r²SCANh run on CaGaP (space group Pnma) finished: volume = 21.7 Å³/atom
DFT-r2SCAN run on Mn2Ni5Si (space group Pbam) finished: volume = 11.3 Å³/atom
r²SCAN+rVV10 run on In2ThSe3 (space group P21/m) finished: volume = 31.8 Å³/atom
r²SCAN+rVV10 run on TeSe4 (space group Cc) finished: volume = 32.2 Å³/atom
r²SCAN+rVV10 run on In4Se3 (space group Pnnm) finished: volume = 27.7 Å³/atom
r²SCAN+rVV10 run on Y2O2Te (space group I4/mmm) finished: volume = 19.0 Å³/atom
DFT-PBEsol run on DyCoSn (space group Pnma) finished: volume = 19.4 Å³/atom; vs lab value: volume 20.26 Å³/atom (diffraction)
DFT-r2SCAN run on CsAuCl3 (space group Pm-3m) finished: volume = 27.2 Å³/atom; vs lab value: CsAuCl3 (Fm-3m): volume 28.61 Å³/atom (diffraction)
r²SCAN+rVV10 run on VGa15Bi8P8 (space group C2) finished: volume = 25.0 Å³/atom
DFT-r2SCAN run on NaInGe2O6 (space group C2/c) finished: volume = 12.6 Å³/atom; vs lab value: volume 12.54 Å³/atom (293 K, diffraction)
r²SCAN+D4 run on LiAuI4 (space group P21/c) finished: volume = 34.0 Å³/atom; vs lab value: volume 33.09 Å³/atom (diffraction)
DFT (LDA) run on NbIrGe (space group Pnma) finished: volume = 15.1 Å³/atom; vs lab value: volume 15.52 Å³/atom (diffraction)
DFT-r2SCAN run on InAlS3 (space group P61) finished: volume = 23.8 Å³/atom
DFT-r2SCAN run on BaGe (space group Cmcm) finished: volume = 33.1 Å³/atom; vs lab value: volume 32.45 Å³/atom (diffraction)
DFT-r2SCAN run on orthopyroxene ZnSiO3 finished: volume = 11.1 Å³/atom; vs lab value: volume 10.91 Å³/atom (diffraction)
DFT-r2SCAN run on Rb2ZrTe3 (space group P21/c) finished: volume = 39.8 Å³/atom
DFT-r2SCAN run on Cs8Hg7RuH8F48 (space group P1) finished: volume = 16.5 Å³/atom
HSEsol run on CaSiTeO6 (space group P312) finished: volume = 11.6 Å³/atom
DFT-r2SCAN run on Co5Pt4 (space group I4/mmm) finished: volume = 13.0 Å³/atom
DFT-r2SCAN run on Nb2Ru (space group P-3m1) finished: volume = 16.4 Å³/atom
DFT-r2SCAN run on Th3CoSi2 (space group Pnma) finished: volume = 23.5 Å³/atom
r²SCAN+rVV10 run on Sc8TiN6 (space group R-3) finished: volume = 13.7 Å³/atom
r²SCAN+rVV10 run on Li2Cu3Ge (space group R-3m) finished: volume = 13.6 Å³/atom
DFT-r2SCAN run on Nb2ReOs (space group Fm-3m) finished: volume = 16.1 Å³/atom